compound	symmetry	system	theory	result	measured
MgMoO4	F-43m	-	HSE	calculated band gap Eg 5.95 eV	MgMoO4 (C2/m): band gap = 4.97 eV (single crystal, optical absorption edge)
Rb3MnO4	P2_1/m	-	r2SCAN+U	calculated minimum direct energy gap 2.17 eV	-
MnF2	P2_1/c	-	r2SCAN+U	maximum local moment m_max 4.25 μ_B; magnetisation μ0M 0.00 T; magnetic energy difference ΔE = E_other − EFM (lowest-energy other order) -14 meV per magnetic atom	MnF2 (P42/mnm): ordered moment = 5.12 μB (for Mn, neutron powder diffraction)
CsI	Fm-3m	-	GGA-PBE	cell volume per atom 60.6 Å³/atom	CsI (Pm-3m): volume = 47.62 Å³/atom (diffraction)
SrAg2MnV2O8	C2/c	-	PBEsol+DMFT at 600 K	share of the density of states projected onto magnetic ions at the poorer edge of that gap 0.0 %	-
Ca3In2As4	Pnnm	gap: G0W0, wavelength: 589, thickness: 500	r2SCAN with independent particles and G0W0's gap, at long wavelengths	long-wavelength refractive index (IPA) 3.13; long-wavelength birefringence in the independent-particle approximation 0.110	-
Ca2CrO3	Immm	-	r²SCAN	calculated band gap Eg 1.10 eV	-
K2TlCl3	Cmmm	-	HSE	calculated band gap Eg 4.64 eV	-
Re2MnB3	Cmcm	spin-unpolarized	GGA-PBE	ρ_calc 13.43 g/cm³; E_coh per atom 6.62 eV/atom; total DOS at the Fermi energy 0.76 per eV per atom	-
GeTe	P63/mmc	-	r2SCAN+D4	cell volume per atom 26.6 Å³/atom	GeTe (Fm-3m): volume = 26.81 Å³/atom (diffraction)
Mg4Mn2SiO8	I4/mmm	-	r2SCAN+U	cell volume per atom 10.2 Å³/atom	-
Al3BC	R3m	-	r²SCAN	ρ_calc 2.83 g/cm³; energy relative to the most stable decomposition products 40 meV per atom; E_coh per atom 5.07 eV/atom; total DOS at the Fermi energy 0.03 per eV per atom	-
Hf3TiO4	P-6m2	-	r²SCAN	bulk modulus 225 GPa	-
Li3BaCd	Cm	-	r²SCAN	cell volume per atom 28.6 Å³/atom	-
BaCaSe2	R-3m	-	GGA-PBE	ρ_calc 4.43 g/cm³; energy relative to the most stable decomposition products 37 meV per atom; E_coh per atom 4.28 eV/atom	-
Cs3Rh8Te8	C2/m	-	GGA-PBE	calculated band gap Eg 0.00 eV	-